crystal	symmetry	case	functional	remark	result	measured
(100) ScIn3GaN5 surface	Imm2, No. 44	film 3.4 angstroms in thickness	HSE06	doubtful: the cells may differ in a second way, such as a distortion that only some of them made, so their differences needn't come from the stated change	calculated VBM–CBM gap 1.91 eV	-
Al2Se2S	P1	-	HSE06	-	volumetric mass density 3.332 g/cm^3; average nearest-neighbor distance 2.303 Å; unit-cell parameter a 6.634 Å; b-axis lattice constant 6.670 Å; cell parameter along the c axis 6.761 Å; average nearest-neighbor distance around S (CN = 2) 2.244 Å	-
(101) Au2In surface	I4/mcm, No. 140	film 9.1 angstroms in thickness	PET-OMat-S (machine-learned potential)	-	E_surf 0.56 J/m2	-
(111) Sc6Al2O surface	Fm-3m, No. 225	film 5.1 angstroms in thickness	r2SCAN+rVV10	-	electron work function 4.04 eV	-
ScPt5P	P4/mmm, No. 123	neutral Pt vacancy defect (12-fold site), periodic cell with 28 atoms	r2SCAN+SOC	-	DOS within ~0.4 eV of EF 0.246 states/eV per atom	-
Ba5Cr5O14	P-3m1	Ta substituting for Cr (site 3 of 3), 1 in 5	PBEsol+DMFT	not the ground state	long-time d-shell moment in the paramagnet (maximum over sites) 2.884 Bohr magnetons; largest instantaneous d-electron local moment 3.035 Bohr magnetons	-
FeRhNi2	I4/mmm	-	r²SCAN	-	vL (polycrystal) 6.007 km/s; isotropic aggregate VS 3.170 km/s; θD^el 462.6 K	-
rutile vanadium(IV) oxide	-	-	r2SCAN+D3(BJ)-ATM	-	DOS within ~0.2 eV of EF 0.449 states/eV per atom; degree of spin polarisation around EF 100 %; maximum atom-resolved spin moment 0.956 Bohr magnetons	-
Rb2Se5	C2/m, No. 12	-	GGA-PBEsol	-	average volume per atom 29.8 Å³/atom	Rb2Se5 (P212121): volume = 32.22 Å³/atom (diffraction)
gamma-GeSe	P63mc	Sn substituting for Ge (site 1 of 2), 1 in 16	LDA	doubtful: it includes the strain energy of another functional's geometry	substitutional energy -0.07 eV	-
YNi4Sn6	I-42m	(001) surface, 13.9 Å film	r2SCAN+rVV10	-	electron work function 4.57 eV	-
(001) Ti3Ta2C4 surface	C2/m, No. 12	film 13.0 angstroms in thickness	r²SCAN	-	calculated VBM–CBM gap 0.00 eV	-
MnFePt2Ni12	P4/mmm	neutral Ni-on-Pt antisite (site 2 of 2), 32-atom cell, from the pure elements	r²SCAN	doubtful: it includes the strain energy of another functional's geometry	defect formation energy 0.13 eV	-
Sn4SiGe5	Cm	neutral Si-on-Ge antisite (site 5 of 5), 30-atom cell, from the pure elements	GGA-PBEsol	-	defect formation energy 0.17 eV	-
HfZrTaS6	-	sheet	r2SCAN+rVV10	-	DOS within ~0.4 eV of EF 0.380 states/eV per atom	-
Mg2TiGa	P4/mmm	-	PBEsol+DMFT	-	long-time d-shell moment in the paramagnet (maximum over sites) 0.511 Bohr magnetons; largest instantaneous d-electron local moment 1.811 Bohr magnetons	-
InAl3As2Sb2	R3m, No. 160	-	HSE06	-	calculated VBM–CBM gap 1.08 eV	-
RuAgO3	Pmmm, No. 47	neutral O self-interstitial, periodic cell with 30 atoms	r²SCAN	-	largest displacement magnitude among host-lattice atoms 0.737 Å	-
Y2Pt3PdGa2	P3m1, No. 156	neutral Pt vacancy defect (next to 3 Ga, 4 Pt and 4 Y), 32-atom supercell, elemental reference states	LDA	doubtful: it includes the strain energy of another functional's geometry	defect formation energy 2.00 eV	-
(100) TaRuO4 surface	I4_1md, No. 109	film 10.2 angstroms in thickness	LDA	doubtful: it includes the strain energy of another functional's geometry	E_surf 1.58 J/m2	-
(100) Rb2CdF2Cl2 surface	I4/mmm, No. 139	film 6.9 angstroms in thickness	PET-MAD-S 1.6 (machine-learned potential)	-	E_surf 0.36 J/m2	-
NbSn2	I4/mcm, No. 140	-	r²SCAN	-	DOS within ~0.2 eV of EF 0.580 states/eV per atom	-
(100) BaPt2GeBi surface	P2_1/m, No. 11	film 19.1 angstroms in thickness	GGA-PBEsol	-	DOS within ~0.2 eV of EF 0.498 states/eV per atom	-
dimagnesium silicate (Mg2SiO4)	P-3m1, No. 164	-	r²SCAN	-	unit-cell parameter a 5.925 Å; cell parameter along the c axis 4.774 Å	-
TaNb2MoGe8	Pm, No. 6	neutral Ta self-interstitial, periodic cell with 24 atoms	GGA-PBEsol	-	DOS within ~0.4 eV of EF 0.252 states/eV per atom	-
TiSn3S5Se3	P1, No. 1	neutral Se vacancy defect (site 2 of 3), periodic cell with 24 atoms	optB86b-vdW	-	DOS within ~0.4 eV of EF 0.217 states/eV per atom	-
(100) Ag8In surface	I4/mmm, No. 139	film 4.3 angstroms in thickness	HSE06	doubtful: it includes the strain energy of another functional's geometry	E_surf 0.90 J/m2	-
K3In2Br5	I4/mmm	(110) surface, 6.5 Å film	PET-OMat-S (machine-learned potential)	-	E_surf 0.07 J/m2	-
TaNbNi2Al4	Cm	-	GAM	-	DOS within ~0.4 eV of EF 0.751 states/eV per atom	-
V6MoFe	Pm-3, No. 200	neutral vanadium antisite on the Fe site, 32-atom supercell, elemental reference states	PET-OMat-S (machine-learned potential)	-	defect formation energy 0.68 eV	-
(010) Ta5Rh surface	Cmmm, No. 65	film 13.6 angstroms in thickness	HSE06	doubtful: it includes the strain energy of another functional's geometry	E_surf 3.07 J/m2	-
Ni5In3	Cmmm, No. 65	-	PBEsol+DMFT	-	long-time d-shell moment in the paramagnet (maximum over sites) 0.120 Bohr magnetons; largest instantaneous d-electron local moment 0.997 Bohr magnetons; QP mass enhancement 1.481	-